Simulation summary

Formula	Symmetry	System	Theory	Remark	Result	experiment
ordered Sc$_{0.2}$Al$_{0.8}$N	I$\bar{4}$m2	-	PET-MAD-S 1.6+D3(BJ) (machine-learned potential)	-	elastic constant C44 103.8 GPa; Poisson's ratio (Hill average) 0.288; longitudinal speed of sound in a polycrystal 9.649 km/s; transverse speed of sound in a polycrystal 5.269 km/s; elastic Debye temperature 785.1 K	-
Fe$_{6}$WMoSi$_{4}$	I4/mmm	-	PBEsol	-	bulk modulus 283 GPa	-
CdMnV	I4mm	-	RPA@r²SCAN	-	energy of formation 0.11 eV/atom	-
Mg$_{2}$AsN$_{3}$	Cmc2$_{1}$	-	rMGGAC	-	mean electron mass 0.29 m_e	-
Ru$_{2}$Ti$_{2}$C$_{3}$N	Cmmm	-	HSE06	-	volume 9.9 Å³/atom	-
LiSrAs	P-6m2	-	HSE06	-	theoretical band gap 1.22 eV	-
B2 CoAl	Pm-3m	+3% biaxial strain in the (111) plane, other dimensions held	MACE-MPA-0 (machine-learned potential)	-	lowest optical phonon at the zone centre (negative if imaginary) 235.2 cm⁻¹	-
AgRbC$_{2}$	P4/mmm	-	r2SCAN	-	static permittivity 5.6	-
Ti3Zn2In	Cmmm	-	PBEsol	-	theoretical band gap 0.00 eV	-
AgPdTi$_{2}$	Fm$\bar{3}$m	with the lattice vectors of Sc$_{2}$PdAg	r2SCAN	-	net moment 0.71 μB/atom	-
NbAu$_{3}$Se$_{2}$Te$_{2}$	Cmm2	-	evGW0@r²SCAN	-	theoretical band gap 1.41 eV	-
ordered Zn$_{0.5}$Hg$_{0.5}$Te	P3m1	-	HSE06	-	theoretical band gap 0.82 eV	-
Sn$_{2}$O$_{3}$	R$\bar{3}$	-	r2SCAN	-	static permittivity 8.5	-
Ba2ZnWO6	Fm-3m	-	PBEsol	without LO-TO splitting	top optical phonon 808 cm-1	highest zone-centre phonon = 822 cm⁻¹ (powder, Raman)
CoRhRu$_{2}$	P2/m	with the lattice vectors of Ru$_{2}$RhPt	r2SCAN	-	mean distance to the nearest neighbour 2.699 Å; mean distance from the Co site to its 12 nearest neighbours 2.704 Å	-
VTa$_{3}$Hf$_{2}$C$_{4}$	C2	-	LDA	doubtful: it includes the strain energy of another functional's geometry	energy of mixing from HfV2C2 and HfTa2C2 in the Immm structure 19.92 meV/atom	-
CdI2-type GeS$_{2}$	-	-	DD-RSH-CAM	-	theoretical band gap 1.59 eV	GeS2 (amorphous): optical gap = 3.15 eV
CuTi$_{3}$N$_{2}$	P6$_{3}$/mmc	-	PET-MAD-S 1.6 (machine-learned potential)	-	shear modulus (Hill average) 85.22 GPa; Young's modulus (Hill average) 221.8 GPa; elastic constant C11 341.6 GPa; elastic constant C12 116.1 GPa; elastic constant C13 123.9 GPa; elastic constant C33 273.9 GPa	-
ordered Ge$_{0.3}$Si$_{0.7}$	R3m	-0.75% isotropic strain within the (0001) plane	r2SCAN	-	lowest optical phonon at the zone centre (negative if imaginary) 65.80 cm⁻¹	-
beta-As2Te3	R-3m	-3% uniaxial strain along [0001]	CHGNet 0.3.0+D3(BJ) (machine-learned potential)	without LO-TO splitting	top optical phonon 196 cm-1	unstrained As2Te3 (R-3m): highest zone-centre phonon = 198.3 cm⁻¹ (powder, 295 K, Raman scattering)
GeSi$_{6}$C	P3m1	-	r2SCAN	-	lattice constant a 3.671 Å; lattice constant c 12.27 Å; density 2.937 g/cm³; mean distance to the nearest neighbour 2.194 Å	-
SnHf$_{2}$As$_{3}$	P$\bar{4}$m2	-	r2SCAN	-	volume 20.1 Å³/atom	-
HfSSe	P3m1	-3% biaxial strain in the (0001) plane	PET-MAD-S 1.6+D3(BJ) (machine-learned potential)	-	volume 22.7 Å³/atom	-
Si2CGe	P3m1	+1.6% biaxial strain in the (0001) plane	PBEsol	-	density of states within about 0.2 eV of the Fermi level 0.237 states/eV per atom; mean Fermi velocity 4.893 10⁵ m/s; Drude plasma energy (along c) 1.980 eV; resistivity times mean free path, ρλ (mean over directions) 24.25 10⁻¹⁶ Ω m²; resistivity times mean free path, ρλ (in the basal plane) 18.56 10⁻¹⁶ Ω m²; resistivity times mean free path, ρλ (along c) 62.63 10⁻¹⁶ Ω m²	-
CaZn7S5Se3	P3m1	-	PBEsol	-	mean electron mass 0.16 m_e	-
ordered Hf$_{0.25}$Ti$_{0.75}$Zn	I4/mmm	-	vdW-DF-cx	without LO-TO splitting	top optical phonon 291 cm-1	-
Al$_{3}$As$_{2}$Sb	Imm2	-	HSE06	-	theoretical band gap 1.68 eV	-
Ga$_{4}$In$_{2}$PAs$_{5}$	Pmm2	-	r²SCAN+rVV10	doubtful: it includes the strain energy of another functional's geometry	energy of formation -0.40 eV/atom	-
SnCdPb$_{3}$Te$_{5}$	R3m	-	PET-OMAD-S (machine-learned potential)	-	volume 31.6 Å³/atom	-
InZnZr$_{2}$	Cmmm	-	PBEsol	-	energy of formation -0.31 eV/atom	-
GaAlNa$_{2}$Se$_{4}$	I$\bar{4}$2m	-	WC	-	highest zone-centre vibration of the computed cell 368.0 cm⁻¹	-
KLaTi2O6	C2/m	-	HSE06	-	theoretical band gap 5.15 eV	-